Calculated properties

We ran HSE06 hybrid DFT on a tetragonal ordered Hg0.6Zn0.4Te(100) slab in I-4m2 (4.5-Å-thick slab) and found that its electron affinity (EA) is 3.3 eV.
We ran GGA-PBEsol on a (001)-oriented slab of Ni3Bi2Te2 (roughly 12 angstroms thick, using the ordered phase's crystallographic axes) and found that its lattice parameter along the a axis is 4.031 Å, its b lattice parameter is 12.27 Å, its average nearest-neighbor distance is 2.564 Å and its vertical distance between the top and bottom atoms is 9.112 Å.
When orthorhombic MgRhCo2C in Pmmm is calculated with GGA-PBEsol, the D(E) averaged from about 0.4 eV below to about 0.4 eV above E_F is 0.799 states/eV per atom, the spin polarisation in the vicinity of the Fermi level is -35.74 % and the maximum spin magnetic moment on a single atom is 0.510 μB.
We ran GGA-PBEsol on orthorhombic ordered K2LiAs0.5Sb0.5 in Amm2 and found that its bulk elastic modulus is 16 GPa.
We ran GGA-PBEsol on a Cl-for-Se substitution in rhombohedral ordered YTe0.5Se0.5 in R3m (substituted fraction x = 1/7) and found that its energy of substitution is 1.3 eV.
We ran DFT-LDA on a monoclinic Mg2Cr2O7(110) slab in C2/m (14.8-Å-thick slab) and found that its net magnetization is 0.2 μ_B/atom.
When Ag substituting for Ni (site 1 of 5) in Pt2PdNi5 in R3m (20% Ag) is calculated with DFT-LDA, the D(E) averaged from about 0.4 eV below to about 0.4 eV above E_F is 1.363 states/eV per atom, the spin polarisation in the vicinity of the Fermi level is -53.78 %, the total spin magnetic moment of the cell is 3.298 μB and the maximum spin magnetic moment on a single atom is 0.758 μB.
When tetragonal Sr2AgZn in P4/mmm is calculated with OFR2 (remark: doubtful: it includes the strain energy of another functional's geometry), the ΔE_f is -0.2 eV/atom.
We ran rMS-RPBEl on FeAg3F7 in Cmmm (remark: not the ground state) and found that its D(E) averaged from about 0.4 eV below to about 0.4 eV above E_F is 0.357 states/eV per atom, its spin polarisation in the vicinity of the Fermi level is 51.44 % and its maximum spin magnetic moment on a single atom is 4.215 μB.
We ran BLYP on Ru substituting for In in wurtzite InAs in P63mc (5.56% Ru) and found that its calculated energy gap between occupied and unoccupied states is 0.000 eV.
As measured, TiTe2 (1T-CdI2 type, P-3m1) has a work function of 5.5 eV ((001) face, very-low-energy electron diffraction). We ran rVV10 on a sheet of TiTe2 in R-3m (4 layers) and found that its vacuum work function is 5.0 eV.
We ran MS-PBEl on the (100) surface of Sr2CaAu2 in P4/mbm (12.1 Å film) and found that its D(E) averaged from about 0.2 eV below to about 0.2 eV above E_F is 0.619 states/eV per atom.
When tetragonal Nb4WSi3 in I4/mcm is calculated with SCAN+rVV10, the D(E) averaged from about 0.4 eV below to about 0.4 eV above E_F is 0.538 states/eV per atom.
When an As-for-Sc substitution in thortveitite (Sc2Si2O7) in C2/m (substituted fraction x = 1/8) is calculated with DD-r²SCANH, the calculated widest band gap in the vicinity of the Fermi level is 6.727 eV and the calculated energy gap between occupied and unoccupied states is 6.727 eV.
We ran HSE06 hybrid DFT on orthorhombic Ag2SiSTe2 in Cmc2_1 and found that its strong-absorption edge at α = 10 × 10⁴ cm⁻¹ is 2.189 eV, its optical reflectance for 589 nm light is 30.38 %, its refractive index at 589 nm is 3.432, its optical extinction coefficient at a wavelength of 589 nm is 0.278, its refractive index at 193 nm is 2.054 and its optical extinction coefficient at a wavelength of 193 nm is 1.792.
We ran r²SCAN+SOC on a rhombohedral ScZrP2(11-20) slab in R-3m (5.5-Å-thick slab) and found that its D(E) averaged from about 0.2 eV below to about 0.2 eV above E_F is 0.356 states/eV per atom.
We ran GGA-PBEsol on a Pt-for-Cu substitution (next to 2 Al, 8 Cu and 2 Ni) in tetragonal NiCu6Al in P4/mmm (substituted fraction x = 1/24) and found that its energy of substitution is -0.8 eV.
We ran r²SCAN+SOC on a neutral vacancy on the Nb sublattice in tetragonal NbWMo6 in P4/mmm (32-atom supercell, referenced to the pure elements) and found that its formation energy E_f is 3.9 eV.
We ran OFR2 on monoclinic Mg2Pd2In3 in C2/m (remark: doubtful: it includes the strain energy of another functional's geometry) and found that its ΔE_f is -0.4 eV/atom.
When a hexagonal Mg5Zn(11-20) slab in P-6m2 (7.8-Å-thick slab) is calculated with r2SCAN meta-GGA, the D(E) averaged from about 0.2 eV below to about 0.2 eV above E_F is 0.451 states/eV per atom.
We ran r2SCAN meta-GGA on an In-for-Zn substitution in orthorhombic Cu2ZnSiSe4 in Pmn2_1 (substituted fraction x = 1/4) and found that its energy of substitution is 1.4 eV.
We ran HISS on W2S3Te in Cm and found that its calculated E_g is 1.4 eV.
We ran GGA-PBEsol on a tetragonal ordered Ta0.5Nb0.5Mo(110) slab in P4/mmm (4.5-Å-thick slab) and found that its surface energy γ is 3.0 J/m2.
We ran r²SCAN+SOC on a Cd-for-Ga substitution in cubic ZrNi4Ga in F-43m (substituted fraction x = 1/4) and found that its energy of substitution is 0.4 eV.
When orthorhombic ordered K0.5Rb0.5Co2Se2 in Cmmm is calculated with r2SCAN meta-GGA (remark: doubtful: it relaxed to a cell whose proportions differ from the given one's by over 8%), the net magnetization is 1.0 μ_B/atom.
When a (010) film of Ag2AlF5 (about 14 Å thick (on the ordered crystal's own axes), with H for the outermost F) is calculated with HSE06 hybrid DFT, the ionisation energy is 6.5 eV.
We ran r2SCAN meta-GGA on Au2Cu2Sn in P4/mbm and found that its lattice parameter along the a axis is 6.989 Å, its lattice parameter c is 3.361 Å, its volumetric mass density is 12.94 g/cc, its average nearest-neighbor distance is 2.664 Å and its minimum atomic pair distance r_min is 2.649 Å.
When orthorhombic TaMn2B4 in Immm is calculated with PBEsol+DMFT, the maximum dynamically screened moment of a d shell in the paramagnetic state is 1.481 μB and the largest equal-time local magnetic moment of any d shell is 2.330 μB.
We ran DFT-LDA on a cubic TiMnPtAl(110) slab in F-43m (6.3-Å-thick slab) and found that its maximum spin magnetic moment on a single atom is 3.828 μB.
We ran GAM on the (110) surface of RuPt8 in I4/mmm (5.9 Å film) (remark: doubtful: it includes the strain energy of another functional's geometry) and found that its surface energy γ is 1.6 J/m2.
We ran PET-OMat-S (machine-learned potential) on orthorhombic Cu2GeSeTe2 in Imm2 and found that its ΔE_f is -0.1 eV/atom.
We ran r2SCAN meta-GGA on tetragonal LaCoIrGe2 in I-4m2 and found that its volume is 18 Å3/atom.